{"compound": "KCsSiF6", "space_group": "F-43m", "system": "uniaxial [110] strain of +1.5%, laterally clamped", "method": "DFT (LDA)", "theoretical lowest direct bandgap [eV]": 6.829}
{"compound": "TiZn2Ge", "space_group": "P4/mmm", "method": "SevenNet-0 (machine-learned potential)", "lowest zone-center optical phonon frequency (negative if imaginary) [cm^-1]": 76.33}
{"compound": "Cd2CrO4", "space_group": "I4/mmm", "system": "at 5 GPa", "method": "DFT-PBE", "net magnetization [μ_B/atom]": 0.28}
{"compound": "ordered BaZr0.5Ti0.5O3", "space_group": "P4mm", "method": "rigid-ion Morse (force field)", "remark": "doubtful", "cell volume per atom [Å^3/atom]": 13.8}
{"compound": "TaTiBa2O6", "space_group": "P4/mmm", "system": "(001) biaxial strain, ε = -1%", "method": "DFT-r2SCAN", "theoretical band gap [eV]": 0.00}
{"compound": "Sn2SSe", "space_group": "R-3m", "method": "MACE-MPA-0 (machine-learned potential)", "GH [GPa]": 19.68, "polycrystalline Young's modulus (Hill) [GPa]": 52.35, "C11 [GPa]": 75.65, "C12 [GPa]": 32.92, "C13 [GPa]": 44.31, "C33 [GPa]": 67.78}
{"compound": "CoCdF4", "space_group": "Cmmm", "system": "AFM, alternating (110) planes", "method": "PBEsol+U", "net magnetization [μ_B/atom]": 0.00}
{"compound": "cubic double perovskite GaSr2SbO6", "method": "DFT-PBE", "theoretical band gap [eV]": 1.16, "lab value": "GaSr2SbO6 (I4/m): band gap 3.52 eV (powder, 295 K, diffuse reflectance)"}
{"compound": "α-quartz silicon dioxide", "system": "uniaxial [11-20] strain of +2%, laterally clamped", "method": "PET-MAD-S 1.6 (machine-learned potential)", "total energy per atom referenced to zero strain [meV per atom]": 1.394, "uniaxial normal stress (compression negative) [GPa]": 1.791}
{"compound": "1T-NbSe2", "space_group": "P-3m1", "system": "-1% biaxial strain in the (0001) plane", "method": "rev-vdW-DF2", "average DOS within approximately ±0.2 eV of the Fermi level [states/eV per atom]": 0.570, "average vF [10⁵ m/s]": 4.931, "total energy per atom referenced to zero strain [meV per atom]": 1.806, "average in-plane stress (tensile positive) [GPa]": -1.585}
{"compound": "AgHf3", "space_group": "Pm-3m", "method": "DFT-PBEsol", "remark": "without LO-TO splitting", "highest phonon wavenumber at q = 0 (without LO–TO splitting) [cm^-1]": 162}
{"compound": "anatase-type stannic oxide", "system": "(001) in-plane biaxial strain of +2.4%, no out-of-plane cell relaxation", "method": "HSE06@PBE", "theoretical band gap [eV]": 2.83, "lab value": "unstrained SnO2 (P42/mnm): band gap 3.47 eV (298 K)"}
{"compound": "rubidium tungstate (Rb2WO4)", "space_group": "C2/m", "system": "(001) biaxial strain, ε = +1.5%", "method": "PET-MAD-S 1.6+D3(BJ) (machine-learned potential)", "cell volume per atom [Å^3/atom]": 20.4, "lab value": "unstrained Rb2WO4 (C2/m): volume 20.38 Å³/atom (diffraction)"}
{"compound": "ordered Ta0.5Nb0.5WMo", "space_group": "Amm2", "system": "(100) biaxial strain, ε = -1.6%", "method": "DFT-PBE", "average DOS within approximately ±0.2 eV of the Fermi level [states/eV per atom]": 0.468}
{"compound": "PbAl2SrO6", "space_group": "P4/mmm", "method": "DFT-PBE", "cell volume per atom [Å^3/atom]": 11.2}
{"compound": "Hg6S5Se", "space_group": "P3m1", "method": "DFT-r2SCAN", "ρ [g/cm³]": 7.497, "⟨dNN⟩ [Å]": 2.576, "cell length a [Å]": 4.222, "lattice constant c [Å]": 20.70, "average nearest-neighbor distance at the 4-coordinate Hg site [Å]": 2.587}